AlInGa4P4As2 (Cm), -1% biaxial strain in the (100) plane by GFN1-xTB (tight binding) => volume per atom 22.6 Å3/atom
K2TaVO6 (Fm-3m) by GGA-PBE => volume per atom 12.1 Å3/atom
EuAu2Sn (Fm-3m), +1.2% biaxial strain in the (110) plane by MACE-MPA-0 (machine-learned potential) => volume per atom 23.6 Å3/atom
RuCrCN (P6_3mc) by AM05 => volume per atom 8.9 Å3/atom
B4N3As (Cm) by PET-OMat-S (machine-learned potential) => volume per atom 7.7 Å3/atom
PbTiO3 (Pm-3m) by PET-OMAD-S (machine-learned potential) => volume per atom 12.0 Å3/atom; vs lab value: PbTiO3 (P4mm): volume 12.63 Å³/atom (diffraction)
CuSn3O4 (P4mm), +1% biaxial strain in the (001) plane by r2SCAN+rVV10 => volume per atom 16.4 Å3/atom
LiAgF2 (Pmn2_1) by SevenNet-0+D3(BJ) (machine-learned potential) (remark: doubtful: it relaxed to a cell whose proportions differ from the given one's by over 8%) => volume per atom 13.0 Å3/atom
Pb2P2S7 (C2), +1% uniaxial strain along [001] by GGA-PBEsol => volume per atom 23.9 Å3/atom
rock-salt TaC (Fm-3m) by SevenNet-l3i5 (machine-learned potential) => volume per atom 11.2 Å3/atom; vs lab value: volume 11.04 Å³/atom (diffraction)
SbNbN2Cl2 (R3m) by optB88-vdW => volume per atom 17.9 Å3/atom
2H-Si by PET-OMAD-S (machine-learned potential) => volume per atom 20.0 Å3/atom; vs lab value: Si (Fd-3m): volume 20.02 Å³/atom (298 K, diffraction)
HfZr2TiS8 (P-4m2) by GGA-PBE => volume per atom 20.1 Å3/atom
MnPtNi6 (P4/mmm) by PET-OMat-S (machine-learned potential) => volume per atom 11.7 Å3/atom
Ti5Nb2N7 (C2/m), C2/m order with 33% unlike pairs by GFN1-xTB (tight binding) => volume per atom 8.6 Å3/atom
Li2CaSiO4 (P3_121) by PET-OMat-S (machine-learned potential) => volume per atom 10.9 Å3/atom; vs lab value: Li2CaSiO4 (I-42m): volume 10.33 Å³/atom (diffraction)
Ga4Sb3As (Amm2), at 1.5 GPa by r²SCAN => volume per atom 26.6 Å3/atom
Al2PSb (R3m), +1% biaxial strain in the (0001) plane by PET-OMat-S (machine-learned potential) => volume per atom 25.7 Å3/atom
MgGeO3 ilmenite by GGA-PBEsol => volume per atom 9.8 Å3/atom; vs lab value: volume 9.67 Å³/atom (diffraction)
TiSe (P6_3/mmc), +2.4% biaxial strain in the (0001) plane by r2SCAN+rVV10 => volume per atom 17.5 Å3/atom; vs lab value: unstrained TiSe (P63/mmc): volume 17.06 Å³/atom (diffraction)
AlVSe4 (Cmmm), at 5 GPa by LDA => volume per atom 19.4 Å3/atom
ScInAlGaN4 (P2/m) by WC => volume per atom 10.5 Å3/atom
Ga2CS (P3m1), +1% biaxial strain in the (0001) plane by LDA => volume per atom 15.7 Å3/atom
Al3SbAs2 (P3m1) by GGA-PBE => volume per atom 25.7 Å3/atom